{"compound": "CrB-type NbB", "system": "+3% [001]/[010] shear strain", "method": "DFT-HSE06", "theoretical band gap [eV]": 0.00, "lab value": "unstrained NbB (Cmcm): band gap = 0 eV (a metal, no gap)"}
{"compound": "monoclinic ordered Cs1.5K0.5AuAs", "space_group": "Pm, monoclinic", "method": "DFT-PBEsol", "electron effective mass [m_e]": 0.39}
{"compound": "Cu3In2GaO6", "space_group": "C2/m", "method": "TPSSh", "theoretical smallest direct gap [eV]": 1.347}
{"compound": "Cs2SeN2", "space_group": "R-3m", "method": "PET-MAD-S 1.6+D3(BJ) (machine-learned potential)", "volume [Å³/atom]": 31.0}
{"compound": "tetragonal TaTiHfN3", "space_group": "I4mm, tetragonal", "method": "DFT-PBEsol", "elastic constant C33 [GPa]": 527.8, "elastic constant C44 [GPa]": 115.4, "Drude plasma energy (mean over directions) [eV]": 7.951, "Drude plasma energy (in the basal plane) [eV]": 9.155, "Drude plasma energy (along c) [eV]": 4.692, "resistivity times mean free path, ρλ (mean over directions) [10⁻¹⁶ Ω m²]": 6.546}
{"compound": "rhombohedral SnGeSb2Se5", "space_group": "R3m, rhombohedral", "method": "DFT (LDA)", "density of states within about 0.2 eV of the Fermi level [states/eV per atom]": 0.111}
{"compound": "orthorhombic Ag2SiS3", "space_group": "Cmc2_1, orthorhombic", "method": "DFT-PBEsol", "theoretical band gap [eV]": 1.11}
{"compound": "rhombohedral ordered Sn0.25Ge0.125Si0.625", "space_group": "R3m, rhombohedral", "method": "HISS", "theoretical smallest direct gap [eV]": 1.060, "hole mass (harmonic mean over directions) [m_e]": 0.165}